* Zr2SSe3 in Pmn21, sheet, 2 layers: r2SCAN+rVV10 calculated minimum direct band gap 0.853 eV
* TaNb₂C₂ in #166: rev-vdW-DF2 calculated band gap 0.00 eV
* Ba₂LaRuO₆ in #148: B3PW91 (remark: not the ground state) calculated largest gap near EF 2.423 eV, calculated E_LUMO − E_HOMO 2.423 eV, largest atomic spin magnetic moment 2.157 μ_B [experiment: Ba2LaRuO6 (P-1): ordered moment = 1.96 μB (powder, for Ru, neutron diffraction)]
* Nb₅Au₂ in #139, neutral Nb-on-Au antisite defect (Nb_Au), supercell of 35 atoms: r2SCAN electronic density of states near the Fermi level (within about 0.4 eV) 0.886 states/eV per atom
* In₄PAs₂Sb in #121, Sn-for-In substitution (Sn_In), 1/16 substitution: r2SCAN lattice parameter along the a axis 6.204 Å, c 12.29 Å, average of the 4 shortest interatomic distances from the doping site 2.709 Å, relative variation of the volume per atom 0.953 %
* (010)-oriented In₂PAs surface in #8, 6.3 Å thick film: r2SCAN+D3(BJ)-ATM ionization potential (IP) 5.28 eV
* MgSnAt4 in C2/m: HISS+SOC calculated band gap 1.62 eV
* Co2NiAl4 in R3m, (11-20) surface, 6.8 Å film: AM05 magnetic moment 0.25 Bohr magnetons per atom
* Cu3AsS4 in P-43m, Pb substituting for As, 1 in 4: r2SCAN substitution energy E_sub -0.49 eV
* Pt₂NiCu₅ in #55, neutral Ni monovacancy (V_Ni), supercell of 32 atoms: r2SCAN electronic density of states near the Fermi level (within about 0.4 eV) 0.671 states/eV per atom
* (11-20)-oriented MgLa₂NbO₆ surface in #148, 11.4 Å thick film: HSE06 (remark: doubtful: it includes the strain energy of another functional's geometry) E_surf 0.66 J/m^2
* Ti5MnRh4 in P4/mmm, (101) surface, 5.8 Å film: r2SCAN electronic density of states near the Fermi level (within about 0.2 eV) 0.981 states/eV per atom
* Mg₂CdHgSe₄ in #8: HSE06 calculated band gap 1.42 eV
* LiRuBi₂O₆ in #14, neutral O monovacancy (V_O) (4-fold site), supercell of 40 atoms: vdW-DF-cx (remark: not the ground state; doubtful: the moment doesn't fit the electron count, so bands are partly filled on this k-mesh) total spin magnetic moment of the cell 8.203 μ_B, largest atomic spin magnetic moment 1.549 μ_B
* Zr₃Se₂Te₄ in #164, Sn-for-Zr substitution (Sn_Zr) (next to 6 Te), 1/12 substitution: HSE06+D3(BJ) electronic density of states near the Fermi level (within about 0.4 eV) 0.202 states/eV per atom
* Hf₃ZrBi₂P₂ in #156, Sc-for-Zr substitution (Sc_Zr), 1/4 substitution: PBEsol electronic density of states near the Fermi level (within about 0.4 eV) 0.393 states/eV per atom
* Fe₂MnGeN in #140: r2SCAN electronic density of states near the Fermi level (within about 0.4 eV) 0.897 states/eV per atom, spin polarization around the Fermi energy -40.77 %, largest atomic spin magnetic moment 2.686 μ_B
* La₂LuScO₆ in #187: SevenNet-0 (machine-learned potential) lowest q = 0 optical phonon frequency ν_opt (minus sign if imaginary) 67.75 cm-1
* PtTe5 in Cmmm, (100) surface, 8.2 Å film: optB86b-vdW (remark: doubtful: it includes the strain energy of another functional's geometry) E_surf 0.72 J/m^2
* scandium monoselenide in #194: LDA electronic density of states near the Fermi level (within about 0.4 eV) 0.452 states/eV per atom
* (10-10)-oriented VRu₃ surface in #194, 14.0 Å thick film: HSE06 calculated band gap 0.00 eV
* In₃SeF₇ in #156: LDA (remark: doubtful) orientationally averaged effective hole mass (harmonic average) 3.162 m_0
* (11-20)-oriented Al₅PSb₄ surface in #160, 8.5 Å thick film: HSE06 calculated minimum direct band gap 1.750 eV
* Ta2Ni5 in Ibam: LDA calculated band gap 0.00 eV